{"compound": "Ge2Sn", "space_group": "No. 156", "system": "(0001) plane strained biaxially by -2.25%", "method": "DFT (PBE)", "unit cell dimension a [Å]": 4.169, "lattice parameter c [Å]": 21.47, "D_calc [g/cm³]": 5.424, "nearest-neighbor distance averaged over all atoms [Å]": 2.576, "shortest center-to-vertex distance in the Ge coordination polyhedron [Å]": 2.520, "distance from germanium to the furthest atom in its first coordination sphere [Å]": 2.696}
{"compound": "Cd2HgTe4Zn", "space_group": "No. 156", "system": "ordered, space group P3m1, 40% unlike pairs", "method": "r2SCAN meta-GGA", "unit cell dimension a [Å]": 4.550, "lattice parameter c [Å]": 15.02, "D_calc [g/cm³]": 6.173, "nearest-neighbor distance averaged over all atoms [Å]": 2.770}
{"compound": "As2Ga3Sb", "space_group": "No. 119", "method": "DFT (PBEsol)", "unit cell dimension a [Å]": 4.119, "lattice parameter c [Å]": 17.39, "D_calc [g/cm³]": 5.414, "nearest-neighbor distance averaged over all atoms [Å]": 2.499}
{"compound": "LaPd5", "space_group": "No. 191", "method": "DFT (PBEsol)", "unit cell dimension a [Å]": 5.301, "lattice parameter c [Å]": 4.430, "D_calc [g/cm³]": 10.33, "nearest-neighbor distance averaged over all atoms [Å]": 2.733, "observed": "a = 5.3, c = 4.431 Å (diffraction)"}
{"compound": "GeNi4Si", "space_group": "No. 31", "method": "DFT (PBEsol)", "unit cell dimension a [Å]": 3.744, "length of lattice vector b [Å]": 4.996, "lattice parameter c [Å]": 7.091, "D_calc [g/cm³]": 8.401, "nearest-neighbor distance averaged over all atoms [Å]": 2.326, "shortest center-to-vertex distance in the Ge coordination polyhedron [Å]": 2.328}
{"compound": "B2FeNi", "space_group": "No. 31", "system": "-1.5% [100] uniaxial strain", "method": "DFT (PBE)", "unit cell dimension a [Å]": 3.026, "length of lattice vector b [Å]": 5.259, "lattice parameter c [Å]": 3.970, "D_calc [g/cm³]": 7.158, "nearest-neighbor distance averaged over all atoms [Å]": 1.962, "shortest center-to-vertex distance in the Ni coordination polyhedron [Å]": 2.145}
{"compound": "IrRu6", "space_group": "No. 164", "method": "DFT (PBEsol)", "unit cell dimension a [Å]": 2.694, "lattice parameter c [Å]": 29.87, "D_calc [g/cm³]": 14.13, "nearest-neighbor distance averaged over all atoms [Å]": 2.627, "shortest center-to-vertex distance in the Ru coordination polyhedron [Å]": 2.598, "distance from ruthenium to the furthest atom in its first coordination sphere [Å]": 2.694}
{"compound": "G-phase Ge7Ni16Sc6", "method": "DFT (PBE)", "unit cell dimension a [Å]": 11.63, "observed": "a = 11.663 Å (Mg6Cu16Si7 type)"}
{"compound": "C4CrTi2V", "space_group": "No. 12", "system": "(100) plane strained biaxially by -1.6%", "method": "r2SCAN meta-GGA", "unit cell dimension a [Å]": 9.993, "length of lattice vector b [Å]": 2.922, "lattice parameter c [Å]": 5.067, "D_calc [g/cm³]": 5.616, "nearest-neighbor distance averaged over all atoms [Å]": 2.072, "shortest center-to-vertex distance in the Ti coordination polyhedron [Å]": 2.120}
{"compound": "As2In6P3Sb", "space_group": "No. 156", "system": "(0001) plane strained biaxially by -0.5%", "method": "DFT (PBEsol)", "unit cell dimension a [Å]": 4.258, "lattice parameter c [Å]": 21.11, "D_calc [g/cm³]": 5.278, "nearest-neighbor distance averaged over all atoms [Å]": 2.583, "shortest center-to-vertex distance in the P coordination polyhedron [Å]": 2.532, "distance from phosphorus to the furthest atom in its first coordination sphere [Å]": 2.584}
{"compound": "rutile tantalum(IV) oxide", "system": "at a pressure of 6 GPa", "method": "DFT (PBEsol)", "unit cell dimension a [Å]": 4.921, "lattice parameter c [Å]": 2.829, "D_calc [g/cm³]": 10.32, "nearest-neighbor distance averaged over all atoms [Å]": 1.991, "min. NN distance for Ta [Å]": 1.991, "observed": "TaO2 (tetragonal, P42/mnm) at ambient pressure: a = 4.709, c = 3.065 Å, density = 10 g/cm³ (298 K)"}
{"compound": "Ga2NP", "space_group": "No. 156", "method": "DFT (PBEsol)", "unit cell dimension a [Å]": 3.503, "lattice parameter c [Å]": 5.841, "D_calc [g/cm³]": 4.935, "nearest-neighbor distance averaged over all atoms [Å]": 2.064}
{"compound": "zinc-blende manganese mononitride", "space_group": "No. 216", "method": "DFT (PBEsol)", "unit cell dimension a [Å]": 4.206, "D_calc [g/cm³]": 6.153, "nearest-neighbor distance averaged over all atoms [Å]": 1.821, "shortest center-to-vertex distance in the N coordination polyhedron [Å]": 1.821, "distance from nitrogen to the furthest atom in its first coordination sphere [Å]": 1.821}
{"compound": "GaNbO7Sr3", "space_group": "No. 107", "method": "DFT (PBEsol)", "unit cell dimension a [Å]": 3.923, "lattice parameter c [Å]": 20.86, "D_calc [g/cm³]": 5.560, "nearest-neighbor distance averaged over all atoms [Å]": 2.083}
{"compound": "MoSe4Ta", "space_group": "No. 10", "system": "at a pressure of 1.5 GPa", "method": "rev-vdW-DF2", "unit cell dimension a [Å]": 5.834, "length of lattice vector b [Å]": 3.379, "lattice parameter c [Å]": 6.199, "D_calc [g/cm³]": 8.056, "nearest-neighbor distance averaged over all atoms [Å]": 2.567, "shortest center-to-vertex distance in the Se coordination polyhedron [Å]": 2.557}
{"compound": "TiNiSi4", "space_group": "F222", "system": "at 20 GPa", "method": "DFT (PBEsol)", "unit cell dimension a [Å]": 4.466, "length of lattice vector b [Å]": 7.567, "lattice parameter c [Å]": 8.331, "D_calc [g/cm³]": 5.164, "nearest-neighbor distance averaged over all atoms [Å]": 2.444}